DFT results

## zircon-type DyVO4
r²SCAN results
elastic modulus C33: 331 GPa
elastic modulus C44: 49.9 GPa
elastic modulus C66: 18.2 GPa
observed: C66 15 GPa (tetragonal I4_1/amd, 298 K, Brillouin scattering)

## cubic Al (space group No. 225)
optB86b-vdW results
elastic modulus C33: 113 GPa
elastic modulus C44: 31.3 GPa
elastic modulus C66: 31.3 GPa
observed: C44 28 GPa (fcc, single crystal, 298 K)

## α-WB (space group No. 141)
vdW-DF3-opt2 results
length of lattice vector a: 3.133 Å
c: 16.922 Å
observed: a = 3.115, c = 16.93 Å (α, MoB type)

## orthorhombic TbMnO3 (space group No. 62)
r2SCAN+D4 results
remark: in its own antiferromagnetic order; 4f moments left out
net spin moment: 0.0 μ_B/atom

## CsCl-type CsAu, using the r²SCAN-relaxed structure
DD-r2SCANH with spin-orbit coupling results
calculated bandgap energy: 1.8 eV
observed: optical gap 2.5 eV (strong excitonic absorption threshold, weaker absorption at lower energies, optical absorption)

## wurtzite InN (space group P63mc)
HSE06+D3 results
Debye temperature θD: 394 K
observed: Debye temperature 660 K (298 K)

## monoclinic RbBiGeS4 (space group No. 14)
r2SCAN+rVV10 results
V/N: 27 Å³ per atom
observed: volume 27.41 Å³/atom (153 K, diffraction)

## monoclinic Na2Ti6O13 (space group No. 12), using the r²SCAN-relaxed structure
PBE0 results
calculated minimum direct energy gap: 5.41 eV
observed: band gap 3.5 eV (powder)